First-principles data

DFT-PBEsol predicts that a sheet of In2PBr (+1.2% biaxial strain in its plane) has an energy relative to the unstrained cell of 1.951 meV/atom and a mean in-plane stress, positive in tension of 1.021 N/m. DFT-PBE predicts that Al3In2P3Sb2 (Cm) (in the unit cell of Al3In2As3Sb2) has a calculated band gap of 0.39 eV. MACE-MPA-0 (machine-learned potential) predicts that TaAl12 (Im-3) has a volume of 16.8 Å³/atom. LAK predicts that MnPtNi2 (Cmmm) (remark: not the ground state) has a density of states within about 0.2 eV of the Fermi level of 0.491 states/eV per atom, a mean Fermi velocity of 4.562 10⁵ m/s, a spin polarisation near the Fermi level of -41.06 % and a largest spin moment on one atom of 3.790 μB. rev-vdW-DF2 gives Ge2BiSb3Te8 (Pm) (+2% (001) biaxial strain, out-of-plane dimension fixed) a mean distance to the nearest neighbour of 3.007 Å, a shortest distance from Ge to its first shell of neighbours of 2.874 Å and a longest distance from Ge to its first shell of neighbours of 2.907 Å. DFT-PBE gives Li5Sb (R32) a volume of 18.4 Å³/atom. GFN1-xTB (tight binding) predicts that hcp Ru (+3% (10-10) biaxial strain) has a lowest optical phonon at the zone centre (negative if imaginary) of 117.4 cm⁻¹. DFT-PBEsol gives B2NP (R3m) a calculated band gap of 0.24 eV. In experiments on unstrained C (diamond, Fd-3m), the highest zone-centre phonon is 1332.3 cm⁻¹ (Raman). DFT-r2SCAN predicts that cubic diamond (C) (+2% (001) biaxial strain, out-of-plane dimension fixed) (remark: without LO-TO splitting) has a top optical phonon of 1283 cm-1. r²SCAN+D3(BJ) gives ZnC2S4 (P2_1/c) (uniaxial strain ε = -0.5% along [001]) a lattice constant a of 6.288 Å, a lattice constant b of 6.110 Å, a lattice constant c of 7.541 Å, a density of 2.809 g/cm³, a mean distance to the nearest neighbour of 1.723 Å and a shortest distance from S to its first shell of neighbours of 1.676 Å. DFT-PBE predicts that Ti2N2O (I4/mmm) has an energy of formation of -1.95 eV/atom. DFT-PBEsol predicts that an ultrathin sheet of GaS (biaxial in-plane strain ε = +3.6%) has a calculated band gap of 1.68 eV. PET-MAD-S 1.6+D3(BJ) (machine-learned potential) predicts that InB2N3 (P3m1) (uniaxial strain ε = -1.2% along [0001]) has a volume of 8.7 Å³/atom. DFT-PBE gives CuBiO3 (R-3c) an energy of formation of -0.70 eV/atom. In the lab, NiAs (Cmc21) shows a volume of 14.27 Å³/atom (diffraction). DFT-PBE gives NiAs (Cmc2_1) a volume of 14.5 Å³/atom. rVV10 gives SrSnBr4 (P4/nmm) a mean electron mass of 0.52 m_e.